DFT results

Crystal & Space group & Case & Method & Remark & Top optical phonon [cm-1] & measured \\
\hline
ZrAl$_{2}$N & No. 65 & - & DFT (r2SCAN) & without LO-TO splitting & 531 & - \\
V$_{6}$WMo & No. 123 & - & SevenNet-l3i5 (machine-learned potential) & without LO-TO splitting & 242 & - \\
YNiMn & No. 51 & - & DFT (PBEsol) & without LO-TO splitting & 329 & - \\
Ba$_{2}$CaNbO$_{6}$ & No. 12 & - & SevenNet-0 (machine-learned potential) & without LO-TO splitting & 688 & - \\
Ta$_{4}$Mo & No. 166 & - & PET-OMat-S (machine-learned potential) & without LO-TO splitting & 196 & - \\
Ni3Cu3Ga2 & Pmmm & - & DFT (PBEsol) & without LO-TO splitting & 272 & - \\
Be2Hf & P6/mmm & +2.25% uniaxial strain along [11-20], other dimensions held & PET-MAD-S 1.6 (machine-learned potential) & without LO-TO splitting & 583 & - \\
InAgSe$_{2}$ & No. 113 & - & DFT (r2SCAN) & without LO-TO splitting & 184 & InAgSe2 (I-42d): highest zone-centre phonon 219 cm⁻¹ (single crystal, polarised far-infrared reflectivity at room temperature) \\